- Zr₂WC₃ in P6₃/mmc, No. 194: DFT (r2SCAN) E_f -0.71 eV/atom
- Ca₅V₃O₁₃ in P6̄, No. 174: r²SCAN+U density ρ 3.16 g/cm^3, E_hull (compound itself excluded from the hull) 7 meV per atom
- AgIn₂GaTe₃Se₂ in P1, No. 1: r²SCAN+rVV10 theoretical minimum vertical gap between the valence and conduction bands 0.78 eV
- Sc12Hf6Ti6C17 in P-3m1: DFT (r2SCAN) modulus of elasticity in shear 87 GPa, Young's modulus (Y) 211 GPa
- KPd₂GaSe₄ in P4/nmm, No. 129: hybrid DFT (HSE06) total magnetic moment per atom 0.00 μ_B/atom
- Ba₂InAs₂F in P4₂/mcm, No. 132: hybrid DFT (HSE06) theoretical minimum vertical gap between the valence and conduction bands 1.98 eV, theoretical electronic band gap E_g with SOC included 1.87 eV
- Pb₄MgO₅ in I4̄, No. 82: r²SCAN+rVV10 E_f -1.37 eV/atom
- Ni₂Nb₉S₆ in P6̄2m, No. 189: r²SCAN+rVV10 total magnetic moment per atom 0.00 μ_B/atom
- NaCa2Nd5Al4O16 in Pmm2: DFT (r2SCAN) (remark: 4f moments left out) total magnetic moment per atom 0.00 μ_B/atom
- ZrBi₃ in P2₁/m, No. 11: r²SCAN+D4 density ρ 10.29 g/cm^3, Fermi-level density of states 0.30 per eV per atom
- CuIn₃₁P₃₁At in R3m, No. 160: r²SCAN+rVV10 mean atomic volume 25.6 Å³/atom
- clinopyroxene CaFeGe₂O₆: r²SCAN+U total magnetic moment per atom 0.00 μ_B/atom
- PbLu₆Bi₉Te₂₄ in Cm, No. 8: r²SCAN+rVV10 modulus of elasticity in shear 17 GPa, Young's modulus (Y) 44 GPa
- yttrium oxytungstate in P2₁2₁2₁, No. 19, (120) surface plane: band alignment (HSE06, as a correction to r²SCAN+rVV10) (remark: about 0.3 eV more on a face of like energy) CBO with respect to rutile TiO₂ (HSE06, lowest-energy surface) 2.10 eV
- Tl2Cd5Te8 in I-4m2: r²SCAN+rVV10 total magnetic moment per atom 0.00 μ_B/atom
- TlYO₂ in R3̄m, No. 166: DFT (r2SCAN) E_f -2.57 eV/atom
- Hf2BBi2 in R-3m: DFT (r2SCAN) density ρ 10.62 g/cm^3, cohesive energy 5.15 eV/atom, Fermi-level density of states 0.272 per eV per atom
- germanium antimonide in R3m, No. 160: DFT (r2SCAN) E_f 0.12 eV/atom
- Ti10Hg7N6 in R3m, species: Hg, start: crystal: DFT (r2SCAN) releasable Hg content by mass 71.4 %
- AgRhS2 in P63/mmc, elements: metals: r²SCAN+rVV10 minimum anti-site pair energy 3.63 eV
- Ca₃Cd₂O₅ in C2/m, No. 12: r²SCAN+rVV10 total magnetic moment per atom 0.00 μ_B/atom
- La₃Ni in Cmcm, No. 63, non-spin-polarized: DFT (r2SCAN) E_f -0.14 eV/atom; vs measured: La3Ni (Pnma): formation enthalpy = -52.1 kJ/mol
- aluminum orthoborate in C2/c, No. 15: hybrid DFT (HSE06) theoretical minimum vertical gap between the valence and conduction bands 8.92 eV
- RbNb₃O₈ in P2₁/m, No. 11, (001) surface plane, slab: large: the study of adsorption in HSE06+D4 (starting from r²SCAN's structures) HSE06-D4 adsorption energy of OH 2.39 eV
- TbOs₂P in P2₁/c, No. 14, non-spin-polarized: DFT (r2SCAN) E_f -0.45 eV/atom
- Rb₂GdScO₄ in P2/m, No. 10: an estimate of Ce³⁺'s light (PBEsol ΔSCF and a learned potential's force constants) estimated Stokes shift of the Ce³⁺ emission 0.24 eV, estimated FWHM of each of the two Ce³⁺ emission bands at 300 K 215 meV
- LaZn₃As₃ in R3̄, No. 148, (112̄3) surface plane: DFT (r2SCAN) surface energy σ 0.48 J m-2
- Hf₅Ru₈In₅ in I4/m, No. 87, (132) surface plane: DFT (r2SCAN) surface energy σ 1.83 J m-2
- Sr₂TaN₃ in Cmc2₁, No. 36, (100) surface plane: DFT (r2SCAN) r2SCAN molecular adsorption energy of H₂ -0.12 eV
- Li₂CdSiS₄ in Pmn2₁, No. 31: DFT (r2SCAN) E_f -1.14 eV/atom
- Fe₃Pt in Pm3̄n, No. 223, (221) surface plane: DFT (r2SCAN) surface energy σ 2.34 J m-2
- Mg₂Rh₃Sb₂ in R3m, No. 160, (112̄0) surface plane: RPBE RPBE ΔE_ads(*H) -0.45 eV